How well do first-principles methods describe antiperovskite Ni3InN?

### Lattice constant a
| source | value | notes |
|---|---|---|
| r²SCAN | 3.837 Å | calculated |
| GGA-PBEsol | 3.819 Å | calculated |
| measured | 3.862 Å | powder |
| measured | 3.845 Å | powder diffraction |